[HSE06] orthorhombic AlZn2Y in Amm2, orthorhombic (remark: doubtful: it includes the strain energy of another functional's geometry): formation enthalpy = -0.43 eV/atom
[r2SCAN] hexagonal Y2C in P63/mmc, hexagonal: formation enthalpy = -0.44 eV/atom
[PET-OMat-S (machine-learned potential)] La2Ni3PdAs4 in C222: formation enthalpy = -0.84 eV/atom
[PET-MAD-S 1.6 (machine-learned potential)] trigonal In6PSb5 in P3m1, trigonal: formation enthalpy = -0.22 eV/atom
[PBEsol] trigonal RhK2O2F in P-3m1, trigonal: formation enthalpy = -1.62 eV/atom
[r2SCAN] monoclinic ordered Cd0.25Zn0.75Se0.5Te0.5 in Pm, monoclinic: formation enthalpy = -0.67 eV/atom
[PET-OMAD-S (machine-learned potential)] tetragonal AlGa3Sr in I4mm, tetragonal: formation enthalpy = -0.38 eV/atom
[PBEsol] rhombohedral ordered Cd0.2Hg0.8S0.8Se0.2 in R3m, rhombohedral: formation enthalpy = -0.27 eV/atom
[HSE06] cubic PtMgTe in F-43m, cubic (remark: doubtful: it includes the strain energy of another functional's geometry): formation enthalpy = -0.82 eV/atom
[MS0] Ag2ZnSiTe4 in I-4: formation enthalpy = -0.18 eV/atom
[HSE06] cubic ordered Ti3In0.5Ga0.5N in Fm-3m, cubic: formation enthalpy = -0.95 eV/atom
[r²SCAN+SOC] LuTi2Ga4 in I4/mmm: formation enthalpy = -0.59 eV/atom
[PBEsol] Ti4NbVSi4 in P4/m: formation enthalpy = -0.79 eV/atom
[MS2] tetragonal ordered Nb0.5Ta0.5C in P4mm, tetragonal (remark: doubtful: it includes the strain energy of another functional's geometry): formation enthalpy = -0.58 eV/atom
[PBEsol] NiAs-type SnPt: formation enthalpy = -0.60 eV/atom; vs expt.: formation enthalpy = -117.2 kJ/mol, or -0.6071 eV/atom (298 K, direct calorimetry)
[r2SCAN] BAl4Sb5 in I-4: formation enthalpy = -0.09 eV/atom
[PET-OMAD-S (machine-learned potential)] tetragonal ordered CaCd0.5Zn0.5Te2 in I-4, tetragonal: formation enthalpy = -0.83 eV/atom
[SevenNet-0 (machine-learned potential)] orthorhombic ordered Cs0.5Rb1.5Te0.5Se0.5 in I212121, orthorhombic: formation enthalpy = -1.05 eV/atom
[SevenNet-l3i5 (machine-learned potential)] K2SrSiO4 in I-42m: formation enthalpy = -2.31 eV/atom
[BEEF-vdW] rhombohedral PbSn4Si3 in R3m, rhombohedral: formation enthalpy = 0.27 eV/atom
[SCAN] rhombohedral Ga2Zn2Pt2Al in R-3m, rhombohedral (remark: doubtful: it includes the strain energy of another functional's geometry): formation enthalpy = -0.55 eV/atom
[SCAN+rVV10] tetragonal ZnPdZrHf in P4mm, tetragonal (remark: doubtful: it includes the strain energy of another functional's geometry): formation enthalpy = -0.50 eV/atom
[PBEsol] Fe2P-type Pd2Ge: formation enthalpy = -0.58 eV/atom
[r2SCAN] matlockite-type GdOCl: formation enthalpy = -2.66 eV/atom; vs expt.: formation enthalpy = -994.6 kJ/mol (powder, 298 K, oxide melt drop solution calorimetry)
[r²SCAN+rVV10] Sn2TiS3Se3 in P3m1: formation enthalpy = -0.80 eV/atom
[SCAN] tetragonal PbB2Se4 in I422, tetragonal (remark: doubtful: it includes the strain energy of another functional's geometry): formation enthalpy = -0.28 eV/atom
[PBEsol+D3(BJ)] trigonal InBaP in P3m1, trigonal: formation enthalpy = -0.68 eV/atom
[LDA] In2Ga2AsP3 in C2: formation enthalpy = -0.29 eV/atom
[LDA] monoclinic Sn2CdPbTe4 in P2/m, monoclinic: formation enthalpy = -0.27 eV/atom
[SevenNet-l3i5 (machine-learned potential)] tetragonal RhCa2N2 in I4/mmm, tetragonal: formation enthalpy = -0.65 eV/atom
[r2SCAN] trigonal Ti4Ta2C3 in P3m1, trigonal: formation enthalpy = -0.73 eV/atom
[r2SCAN] orthorhombic CaB2C2 in Pnnm, orthorhombic: formation enthalpy = -0.34 eV/atom